Computed values

At the r2SCAN level, BeTe [F-43m] (+0.75% shear strain between [110] and [001]) shows a mean distance to the nearest neighbour of 2.447 Å, a shortest distance from Te to its first shell of neighbours of 2.447 Å and a longest distance from Te to its first shell of neighbours of 2.457 Å.
According to HSE06, SrZnP [C2/m] has a volume of 23.9 Å³/atom.
At the PBEsol level, AsGa₆P₂Sb₃ [P3m1, no. 156] shows a formation energy of -0.19 eV/atom.
At the HSE06 level, Pt₄Si₃SnTi₄ [P-43m, no. 215] (remark: doubtful: it includes the strain energy of another functional's geometry) shows an energy of mixing from TiPtSn and TiPtSi in the F-43m structure of 23.47 meV/atom.
At the DD-r²SCANH level, BrH₃S [R3m, no. 160] (+1.5% strain applied along the [1-100] axis) shows a theoretical smallest direct gap of 6.888 eV.
At the r²SCAN+SOC level, Nb3Au [Pm-3n] (+1% biaxial strain in the (110) plane) shows a volume of 17.9 Å³/atom. In experiments on unstrained Nb3Au (Pm-3n), the volume is 17.56 Å³/atom (diffraction).
According to r2SCAN, AgCu₂Ru₃ [P4/mmm, no. 123] has a density of states within about 0.2 eV of the Fermi level of 1.330 states/eV per atom, a Drude plasma energy (mean over directions) of 6.777 eV, a Drude plasma energy (in the basal plane) of 7.858 eV, a resistivity times mean free path, ρλ (mean over directions) of 5.201 10⁻¹⁶ Ω m², a resistivity times mean free path, ρλ (in the basal plane) of 3.919 10⁻¹⁶ Ω m² and a resistivity times mean free path, ρλ (along c) of 15.05 10⁻¹⁶ Ω m².
At the DD-RSH-CAM level, AlOPSe₂Te [P1, no. 1] shows a theoretical band gap of 2.66 eV.